DFT results

[RPA@PBEsol] CrIr [P4/mmm] (remark: doubtful: it includes the strain energy of another functional's geometry): E_f = -0.2 eV per atom
[r2SCAN+D3(BJ)] Sn3S5Te [P31m]: polycrystalline shear modulus in the Voigt-Reuss-Hill approximation = 20.14 GPa, VRH-averaged elastic modulus E = 49.98 GPa, stiffness matrix element C11 = 119.0 GPa, stiffness matrix element C12 = 32.52 GPa, stiffness matrix element C13 = 11.69 GPa
[r2SCAN] Fe4CoNi15 [P4/mmm]: V/N = 11 Å³/atom
[LDA] tetragonal strontium hafnate [I4/mcm]: theoretical minimum direct band gap = 4.098 eV; vs experimental value: SrHfO3 (Pnma): band gap 6.1 eV (film, spectroscopic ellipsometry)
[MS-B86bl] CrMn2Cu [Fm-3m] (remark: doubtful): V/N = 13 Å³/atom
[r2SCAN] Al2TeSe2 [P1]: CBM effective mass = 0.40 m_e
[r2SCAN] manganese sulfate (MnSO4) [Cmcm]: largest single-site spin moment (m_max) = 4.204 μB; vs experimental value: ordered moment 4.8 μB (orthorhombic, for Mn, 4.2 K)
[LDA] Nb4Mn4Ni4Tl3Ga [P-43m] (remark: not the ground state): net magnetization = 0.0 μB/atom